Simulation summary

rhombohedral Fe1 Ni6 Pt1 [No. 166], superlattice period 2 + 2 by PET-OMat-S (machine-learned potential) => Voigt–Reuss–Hill shear modulus 89.74 GPa, modulus of elasticity (Hill average) 233.2 GPa
In2PSb [P-4m2] by PET-MAD-S 1.6+D3(BJ) (machine-learned potential) => elastic constant C44 32.04 GPa, highest Gamma-point phonon wavenumber of the calculated cell 286.6 cm⁻¹, ν (Hill average) 0.307, empirical Vickers hardness estimate 3.642 GPa, polycrystalline longitudinal elastic wave velocity vl 4.017 km s⁻¹, speed of sound (shear waves, polycrystal) 2.120 km s⁻¹
WS2, sheet by LDA => conduction band minimum below the vacuum level 4.04 eV
orthorhombic Co6 Ni1 Pd1 [No. 25], superlattice period 1 + 1 by LDA => density of states within about 0.4 eV of the Fermi energy 1.026 states/eV per atom, near-EF spin polarization -56.61 %, maximum local spin moment 1.667 μB
monoclinic S1 Se5 Zn6 [No. 8] by r2SCAN => atomic volume 22.2 Å³ per atom
trigonal Hg2 Se1 Te1 [No. 156], superlattice period 2 + 2 by WC => atomic volume 32.2 Å³ per atom
FeB-type titanium monosilicide [No. 62] by PBE => density of states within about 0.4 eV of the Fermi energy 0.414 states/eV per atom
monoclinic Pd1 Pt1 Te4 [No. 10] by rSCAN => density of states within about 0.4 eV of the Fermi energy 0.403 states/eV per atom
MnP-type palladium monogermanide [No. 62] by PBEsol => atomic volume 16.3 Å³ per atom; vs measured: volume = 15.75 Å³/atom (diffraction)
Se1 Sn1 Te1, 2D slab, parallel bilayer, Te-on-Se stacking by revPBE+D3(BJ) => density of states within about 0.2 eV of the Fermi energy 0.390 states/eV per atom, interlayer binding energy of the bilayer 0.351 J/m^2
WMoSe2S2 [P-6m2], 2 + 2 superlattice by B3LYP => calculated bandgap energy 1.66 eV; vs measured: WMoSe2S2 (alloy, P63/mmc): optical gap = 1.74 eV (nanostructure, UV-Vis absorbance)
Hf2CN [C2/m] by PET-MAD-S 1.6 (machine-learned potential) => E_f -1.59 eV/atom
hexagonal InGaO3 [P63/mmc] by MACE-MPA-0+D3(BJ) (machine-learned potential) => atomic volume 11.8 Å³ per atom; vs measured: volume = 11.42 Å³/atom (diffraction)
TaSe2 (tantalum diselenide), 2D slab, 2L, θ = 180°, Se-over-hollow registry by PBE+D3(BJ) => a-axis lattice constant 3.431 Å, mean nearest-neighbour distance 2.597 Å, thickness excluding van der Waals radii 9.570 Å, centre-to-centre interlayer spacing 6.199 Å
hexagonal Al1 Ga1 In2 O6 [No. 187], superlattice period 1 + 1 by MACE-MPA-0+D3(BJ) (machine-learned potential) => elastic Debye temperature θD 529.3 K
Si2N2O [Cmc21] by RPBE => atomic volume 12.4 Å³ per atom; vs measured: volume = 11.81 Å³/atom (diffraction)